B2 ruthenium aluminide (space group Pm-3m, No. 221) (uniaxial [001] strain of +1.6%, laterally clamped) was studied in PET-MAD-S 1.6 (machine-learned potential), where its lowest optical phonon frequency at Γ (imaginary shown as negative) equals 308.8 cm-1.

Bi2CdS4 (space group I-42d, No. 122) (at a pressure of 6 GPa) was studied in PET-OMat-S (machine-learned potential), where its atomic volume equals 20.9 Å³ per atom.

boron phosphide (space group P-6m2, No. 187) (starting model isostructural with WC) was studied in GFN1-xTB (tight binding), where its atomic volume equals 11.0 Å³ per atom. In experiments on BP (F-43m), the volume is 11.68 Å³/atom (diffraction).

Within GGA-PBEsol, Rb3Y2P3 (space group R-3m) is found to have an electronic density of states near the Fermi level (within about 0.2 eV) of 0.516 states/eV per atom.